compound & space group & theory & remark & result & experimental value \\
\hline
CoS & P63mc & DFT-r2SCAN & - & max. atomic moment 2.18 μ_B; net magnetization 0.00 T; magnetic energy difference ΔE = E$_{other}$ − E$_{FM}$ (lowest-energy other order) -196 meV per magnetic atom & - \\
LiNiCrF$_{6}$ & P4$_{2}$nm & r2SCAN+U & - & max. atomic moment 2.41 μ_B; net magnetization 0.12 T; magnetic energy difference ΔE = E$_{other}$ − E$_{FM}$ (lowest-energy other order) -6 meV per magnetic atom & - \\
Ti$_{3}$MnFe$_{8}$Ga$_{4}$ & P4mm & DFT-r2SCAN & the magnetic order is undecided & max. atomic moment 3.22 μ_B; net magnetization 0.29 T; absolute value of the spin polarization at E$_{F}$ 32 % & - \\
K$_{3}$Ti$_{3}$Bi$_{5}$Te & P$\bar{6}$m2 & r2SCAN+rVV10 & the magnetic order is undecided & max. atomic moment 0.08 μ_B; net magnetization 0.01 T; absolute value of the spin polarization at E$_{F}$ 3 %; magnetic energy difference ΔE = E$_{other}$ − E$_{FM}$ (lowest-energy other order) 0.0 meV per magnetic atom & - \\
trisodium hexafluorochromate (Na$_{3}$CrF$_{6}$) & R$\bar{3}$ & DFT-HSE06 & the magnetic order is undecided & max. atomic moment 2.44 μ_B; net magnetization 0.26 T; magnetic energy difference ΔE = E$_{other}$ − E$_{FM}$ (lowest-energy other order) 0.0 meV per magnetic atom & - \\
ZnNi4O8 & Imm2 & r2SCAN+U & - & max. atomic moment 0.99 μ_B; net magnetization 0.18 T; magnetic energy difference ΔE = E$_{other}$ − E$_{FM}$ (lowest-energy other order) 6 meV per magnetic atom & - \\
Fe$_{3}$O$_{2}$F$_{4}$ & P4$_{2}$/mnm & r2SCAN+U & - & max. atomic moment 3.93 μ_B; net magnetization 0.00 T; magnetic energy difference ΔE = E$_{other}$ − E$_{FM}$ (lowest-energy other order) -133 meV per magnetic atom & - \\
Sr$_{3}$Ni$_{2}$O$_{6}$ & R$\bar{3}$c & r2SCAN+U & the magnetic order is undecided & max. atomic moment 1.69 μ_B; net magnetization 0.17 T; magnetic energy difference ΔE = E$_{other}$ − E$_{FM}$ (lowest-energy other order) 0.0 meV per magnetic atom & - \\
Lu2CrSbO7 & P4122 & r2SCAN+U & the magnetic order is undecided & max. atomic moment 2.43 μ_B; net magnetization 0.27 T; magnetic energy difference ΔE = E$_{other}$ − E$_{FM}$ (lowest-energy other order) 0.0 meV per magnetic atom & - \\
beta-MnO2 & P42/mnm & DFT-r2SCAN & - & max. atomic moment 2.39 μ_B; net magnetization 0.00 T; magnetic energy difference ΔE = E$_{other}$ − E$_{FM}$ (lowest-energy other order) -58.8 meV per magnetic atom & ordered moment = 2.34 μB (for Mn) \\
Ba$_{4}$SrO$_{4}$ & I4/m & DFT-r2SCAN & the magnetic order is undecided & max. atomic moment 0.01 μ_B; net magnetization 0.03 T; absolute value of the spin polarization at E$_{F}$ 25 % & - \\
rock-salt europous oxide & - & DFT-r2SCAN & - & max. atomic moment 6.65 μ_B; net magnetization 2.53 T; absolute value of the spin polarization at E$_{F}$ 84 %; magnetic energy difference ΔE = E$_{other}$ − E$_{FM}$ (lowest-energy other order) 43 meV per magnetic atom & ordered moment = 6.9 μB (rock salt, for Eu), saturation magnetisation = 2.4 T (0 K) \\
GGG garnet & - & DFT-r2SCAN & the magnetic order is undecided & max. atomic moment 6.88 μ_B; net magnetization 0.00 T; magnetic energy difference ΔE = E$_{other}$ − E$_{FM}$ (lowest-energy other order) -1 meV per magnetic atom & - \\
LaCu3O4 & Pm-3n & DFT-r2SCAN & - & max. atomic moment 0.38 μ_B; net magnetization 0.00 T; absolute value of the spin polarization at E$_{F}$ 0.00 %; magnetic energy difference ΔE = E$_{other}$ − E$_{FM}$ (lowest-energy other order) -10 meV per magnetic atom & - \\
LiPr2FeO6 & P21/c & DFT-r2SCAN & 4f moments left out & max. atomic moment 2.38 μ_B; net magnetization 0.00 T; magnetic energy difference ΔE = E$_{other}$ − E$_{FM}$ (lowest-energy other order) -11 meV per magnetic atom & - \\
Bi$_{5}$Ir$_{2}$O$_{12}$ & C2/m & DFT-r2SCAN & - & max. atomic moment 0.25 μ_B; net magnetization 0.00 T; absolute value of the spin polarization at E$_{F}$ 0.00 %; magnetic energy difference ΔE = E$_{other}$ − E$_{FM}$ (lowest-energy other order) -6 meV per magnetic atom & - \\
TcMn$_{3}$B$_{4}$ & Cmc2$_{1}$ & DFT-r2SCAN & - & max. atomic moment 2.61 μ_B; net magnetization 1.31 T; absolute value of the spin polarization at E$_{F}$ 18 %; magnetic energy difference ΔE = E$_{other}$ − E$_{FM}$ (lowest-energy other order) 64 meV per magnetic atom & - \\
LiPdCrO4 & Imma & r2SCAN+U & - & max. atomic moment 0.88 μ_B; net magnetization 0.15 T; absolute value of the spin polarization at E$_{F}$ 100 %; magnetic energy difference ΔE = E$_{other}$ − E$_{FM}$ (lowest-energy other order) 24 meV per magnetic atom & - \\
NaCaIn2S4 & Imma & DFT-r2SCAN & - & max. atomic moment 0.23 μ_B; net magnetization 0.00 T; absolute value of the spin polarization at E$_{F}$ 0.00 %; magnetic energy difference ΔE = E$_{other}$ − E$_{FM}$ (lowest-energy other order) -10 meV per magnetic atom & - \\
SrThV$_{2}$O$_{6}$ & P2$_{1}$/m & r2SCAN+U & - & max. atomic moment 1.48 μ_B; net magnetization 0.00 T; magnetic energy difference ΔE = E$_{other}$ − E$_{FM}$ (lowest-energy other order) -17 meV per magnetic atom & - \\
TiTaO$_{4}$ & Pc & r2SCAN+U & the magnetic order is undecided & max. atomic moment 0.69 μ_B; net magnetization 0.17 T; magnetic energy difference ΔE = E$_{other}$ − E$_{FM}$ (lowest-energy other order) 0.0 meV per magnetic atom & - \\
HfNbO4 & Cmmm & r2SCAN+rVV10 & - & max. atomic moment 0.46 μ_B; net magnetization 0.00 T; magnetic energy difference ΔE = E$_{other}$ − E$_{FM}$ (lowest-energy other order) -10 meV per magnetic atom & - \\
V$_{3}$BN & Cmcm & DFT-r2SCAN & - & max. atomic moment 0.67 μ_B; net magnetization 0.00 T; absolute value of the spin polarization at E$_{F}$ 0.00 %; magnetic energy difference ΔE = E$_{other}$ − E$_{FM}$ (lowest-energy other order) -12 meV per magnetic atom & - \\
Ni$_{9}$O$_{13}$ & C2/m & r2SCAN+U & - & max. atomic moment 1.66 μ_B; net magnetization 0.00 T; magnetic energy difference ΔE = E$_{other}$ − E$_{FM}$ (lowest-energy other order) -96.5 meV per magnetic atom & - \\